Computed values

Formula, Symmetry, Case, Functional, Result, measured
GaAl₂P₂As, I-4m2, +4.5% biaxial strain in the (001) plane, mBEEF, volume 22 Å³/atom, -
BaZn2Sn, R-3m, -, SevenNet-0 (machine-learned potential), volume 27 Å³/atom, -
BeZn₃S₄, P3m1, -, r2SCANh, calculated band gap 3.9 eV, -
LuAu₂AgGa₂, P-3m1, -, r2SCAN+D3(BJ)+SOC, formation energy -0.5 eV/atom, -
Ga₄BAs₅, I-4m2, -, r2SCAN meta-GGA, electron effective mass 0.12 m_e, -
Cu₃NbSe₂Te₂, Cmm2, -, HSE06 hybrid DFT, calculated smallest direct gap 2.210 eV, -
half-Heusler NbIrSn, -, -, HSE06 hybrid DFT, calculated smallest direct gap 1.846 eV, -
Al2Se2Te, I41md, at 8 GPa, vdW-DF-cx, volume 23 Å³/atom, -
CaMg2Sb2, P-3m1, -, PET-OMAD-S (machine-learned potential), formation energy -0.7 eV/atom, -
TaGa₂F₈, C2/m, -, r2SCAN meta-GGA, calculated band gap 0.0 eV, -
rocksalt zinc sulphide, Fm-3m, -, r2SCAN+rVV10, volume 16 Å³/atom, "ZnS (4-layer polytype, P63mc): volume 19.81 Å³/atom (diffraction)"
TiNiGe, P-6m2, -, SevenNet-0 (machine-learned potential), shear modulus (Hill average) 73.76 GPa; Young's modulus (Hill average) 195.3 GPa; elastic constant C11 299.0 GPa; elastic constant C12 170.0 GPa; elastic constant C13 127.2 GPa; elastic constant C33 241.6 GPa, -
BaSr2Hf3O9, P4/mmm, -, MACE-MPA-0+D3(BJ) (machine-learned potential), bulk modulus 168 GPa, -
vacancy-ordered double perovskite Rb2SnBr6, Fm-3m, +1.5% biaxial strain in the (001) plane, DFT (PBEsol), "energy relative to the unstrained cell 0.695 meV/atom; mean in-plane stress, positive in tension 0.236 GPa", -
TaP (tantalum phosphide), I4₁md, -, MACE-MPA-0 (machine-learned potential), volume 15 Å³/atom, -
cubic rhodium silicide, P2₁3, -, DFT (PBEsol), volume 13 Å³/atom, RhSi (P21/c): volume 13.04 Å³/atom (diffraction)